DFT results

According to PBE, La5Si3 (space group I4/mcm) has a formation energy of -0.6 eV/atom. According to PBEsol, cubic calcium titanium trioxide (at 2.5 gigapascals) has a volume of 11 Å³/atom. As measured, CaTiO3 (Pnma) at ambient pressure has a volume of 11.18 Å³/atom (diffraction).